With DFT (PBEsol), we obtain for Ta2W3Mo (Cmm2) a lattice parameter a of 3.174 Å, a b-axis lattice constant of 4.543 Å, a lattice parameter c of 13.49 Å, a calculated density of 17.23 g cm⁻³ and a mean nearest-neighbour (NN) spacing of 2.723 Å.
Calculations on GaInAsSb (R3m) with DFT (PBE) yield an atomic volume of 29.8 Å³ per atom.
With DFT (PBEsol), we obtain for GaScN2 (P-6m2) (constrained to the GaAlN2 lattice) a mean nearest-neighbour (NN) spacing of 1.908 Å and an average nearest-neighbor distance at the 3-coordinate Sc site of 1.908 Å.
Calculations on ZrSiTe (P4/nmm) (uniaxially strained by -3% along [110], zero transverse strain) with PBE+D3(BJ) (remark: without LO-TO splitting) yield a maximum zone-center phonon frequency (no LO-TO splitting) of 349 1/cm.
Calculations on Fe (Fm-3m) with PET-OMat-S (machine-learned potential) yield an atomic volume of 10.3 Å³ per atom. As measured, Fe (Im-3m) has a volume of 11.78 Å³/atom (298 K, diffraction).
With DFT (PBE), we obtain for Fe2GaSb (P2_1) a theoretical VBM–CBM gap of 0.00 eV.
With DFT (PBEsol), we obtain for ZrNiSi2 (P4/mmm) (on the lattice of TiNiSi2) a D(E) averaged from about 0.2 eV below to about 0.2 eV above EF of 0.390 states/eV per atom, an average Fermi velocity of 5.332 10⁵ m/s and a maximum atom-resolved spin moment of 0.000 Bohr magnetons.
With RPBE, we obtain for Pb3ZrTi2O9 (Cmm2) an atomic volume of 15.4 Å³ per atom.
Calculations on wurtzite CdS (P6_3mc) ((0001) biaxial strain, ε = +1%) with HSE06@PBE yield a theoretical lowest direct bandgap of 2.103 eV. Experimentally, unstrained CdS (P63mc) has a band gap of 2.4 eV (295 K).
Calculations on NaNiPO4 (Pnma) with PBE+U yield a theoretical k-mesh bandgap (can be wider than the actual bandgap, values under 0.1 eV given as 0) of 4.22 eV.
With HSE06 hybrid DFT, we obtain for CdSnCl4 (C2/m) a theoretical VBM–CBM gap of 3.78 eV.
With HSE06 hybrid DFT, we obtain for LuYO3 (P3m1) a theoretical lowest direct bandgap of 5.790 eV.